[PBE+D3(BJ)] WNbS3Se [P3m1, trigonal], -1.2% biaxial strain in the (0001) plane: energy relative to the unstrained cell = 4.519 meV/atom, mean in-plane stress, positive in tension = -3.165 GPa
[GW (G0W0@PBE)] lanthanum copper oxysulfide (LaCuOS) [P4/nmm, tetragonal]: calculated smallest direct gap = 2.500 eV; vs experiment: band gap 3.1 eV
[hybrid DFT (HSE06)] In2Ga2SeTe3 [Fmm2]: calculated band gap = 0.7 eV
[PET-OMAD-S (machine-learned potential)] Sr2SnS4 [Ama2], -1% uniaxial strain along [100]: energy relative to the unstrained cell = 0.309 meV/atom, uniaxial stress, positive in tension = -0.367 GPa
[DFT (r2SCAN)] SbInSeTe2, 2D sheet (remark: doubtful): ionization energy = 5.1 eV
[PBE+D3] potassium magnesium hydride (KMgH3) [Pm-3m, cubic] (remark: without LO-TO splitting): highest zone-center phonon frequency = 1180 cm-1
[DFT-PBEsol] InH2F [P4/mmm, tetragonal], -1% biaxial strain in the (001) plane: volume = 15 Å³/atom
[DFT-PBEsol] Ta2YLuO8 [C2, monoclinic], on the lattice of LaYTa2O8: mean electron effective mass = 1.23 m_e
[DFT (r2SCAN)] Fe3IrPtNi [P4mm] (remark: not the ground state): density of states within about 0.2 eV of the Fermi level = 0.900 states/eV per atom, spin polarisation near the Fermi level = -72.18 %, largest spin moment on one atom = 3.305 μB
[DFT-PBE] Sn2GeSi3N8 [Pm], -3.6% uniaxial strain along [001], other dimensions held: hole mass (harmonic mean over directions) = 1.575 m_e, energy relative to the unstrained cell = 13.87 meV/atom, uniaxial stress, positive in tension = -8.941 GPa
[DFT-PBEsol] indium monoiodide (InI), 2D sheet: electron affinity = 2.8 eV
[DFT-PBE] rock-salt hafnium(III) nitride [Fm-3m, cubic], at 20 GPa: density of states within about 0.2 eV of the Fermi level = 0.291 states/eV per atom, mean Fermi velocity = 11.23 10⁵ m/s
[DFT-PBEsol] NbHfCaLiO6 [F-43m, cubic]: formation energy = -2.9 eV/atom
[DFT-PBE] TiSi3O8 [C2, monoclinic]: volume = 17 Å³/atom
[DFT-PBEsol] FePdAs2Se2 [P21], +1.5% shear strain between [100] and [010] (remark: doubtful: the gap is so narrow that the bands may be inverted): hole mass (harmonic mean over directions) = 0.647 m_e
[PBE+rVV10L] ZnK4P2 [R-3m, rhombohedral], +1% biaxial strain in the (0001) plane: calculated smallest direct gap = 1.010 eV
[MACE-MPA-0 (machine-learned potential)] Pb2MgS2Se [Imm2, orthorhombic]: volume = 25 Å³/atom
[hybrid DFT (HSE06)] Cd4SSeTe2, 2D sheet: calculated band gap = 0.0 eV
[DFT-PBEsol] SnGeSeTe [Amm2, orthorhombic], -2.25% biaxial strain in the (001) plane: lattice constant a = 5.786 Å, lattice constant b = 5.811 Å, lattice constant c = 17.89 Å, density = 6.589 g/cm³, mean distance to the nearest neighbour = 2.799 Å, shortest distance from Se to its first shell of neighbours = 2.652 Å
[DFT (r2SCAN)] Au2LiNaGe2 [Imm2, orthorhombic], +1.6% biaxial strain in the (100) plane: volume = 19 Å³/atom
[mBJ] Ge3Si3N8 [Pm, monoclinic] (remark: doubtful): hole mass (harmonic mean over directions) = 1.899 m_e
[DFT-PBEsol] MgZn4Se3Te2 [R3m]: calculated smallest direct gap = 0.734 eV
[DFT-PBEsol] Si2GeO6 [C222, orthorhombic], +1.6% biaxial strain in the (001) plane, other dimensions held (remark: doubtful): hole mass (harmonic mean over directions) = 2.857 m_e
[DFT-PBEsol] Li6NBr3 [Fm-3m, cubic]: lattice constant a = 8.881 Å, density = 2.801 g/cm³, mean distance to the nearest neighbour = 2.210 Å, shortest distance from Li to its first shell of neighbours = 1.890 Å, longest distance from Li to its first shell of neighbours = 1.890 Å; vs experiment: a = 8.895 Å (diffraction)